TbFe₄Ni₆Si₂ (P4/nmm, #129) by PBE -> a 8.233 Å, lattice constant c 4.727 Å
NiSi2 (Fm-3m), at 6 GPa by PBEsol -> a 5.329 Å, calculated density 5.041 g/cm³, average nearest-neighbor distance 2.308 Å, minimum distance from Ni to its nearest neighbors 2.308 Å, largest Ni–ligand distance in the first coordination shell 2.308 Å, relative change in volume ΔV/V0 -3.394 %; vs experimental value: NiSi2 (cubic Fm-3m) at ambient pressure: a = 5.406 Å (diffraction); NiSi2 (cubic, Fm-3m) at ambient pressure: density = 4.803 g/cm³
ordered W₀.₇₅Mo₀.₂₅S₀.₂₅Se₁.₇₅ (P3m1, #156), +2% (0001) biaxial strain by rev-vdW-DF2 -> a 3.350 Å, lattice constant c 25.76 Å, calculated density 8.173 g/cm³, average nearest-neighbor distance 2.537 Å, minimum distance from S to its nearest neighbors 2.450 Å, largest S–ligand distance in the first coordination shell 2.450 Å
Cr₂Tl (I4/mmm, #139), +1.5% (001) biaxial strain by PBEsol -> a 3.078 Å, lattice constant c 9.345 Å, calculated density 11.57 g/cm³, average nearest-neighbor distance 2.551 Å, minimum distance from Cr to its nearest neighbors 2.407 Å, largest Cr–ligand distance in the first coordination shell 2.407 Å
ordered GaSe₀.₇₅S₀.₂₅ (P3m1, #156), ε_[11̄00] = +2%, uniaxial by PBE+D3(BJ) -> a 3.790 Å, lattice constant c 15.67 Å, calculated density 4.727 g/cm³, average nearest-neighbor distance 2.446 Å, minimum distance from Ga to its nearest neighbors 2.396 Å, largest Ga–ligand distance in the first coordination shell 2.488 Å
hexagonal Co2Ge (P63/mmc) by PBEsol -> a 3.948 Å, lattice constant c 4.931 Å, calculated density 9.506 g/cm³, average nearest-neighbor distance 2.341 Å; vs experimental value: a = 3.917, c = 5.045 Å (NiAs type), density = 8.91 g/cm³ (hexagonal, theoretical)
Sn₂CSe₆ (C222, #21), external pressure of 1.5 GPa by PBE -> a 6.301 Å, b 12.98 Å, lattice constant c 7.251 Å, calculated density 4.051 g/cm³, average nearest-neighbor distance 2.253 Å, minimum distance from C to its nearest neighbors 1.995 Å
Cr₂Te₃ (R3̄, #148) by PBEsol -> a 6.768 Å, lattice constant c 17.92 Å, calculated density 6.823 g/cm³, average nearest-neighbor distance 2.683 Å, minimum distance from Cr to its nearest neighbors 2.679 Å, largest Cr–ligand distance in the first coordination shell 3.060 Å; vs experimental value: Cr2Te3 (P-31c): density = 7 g/cm³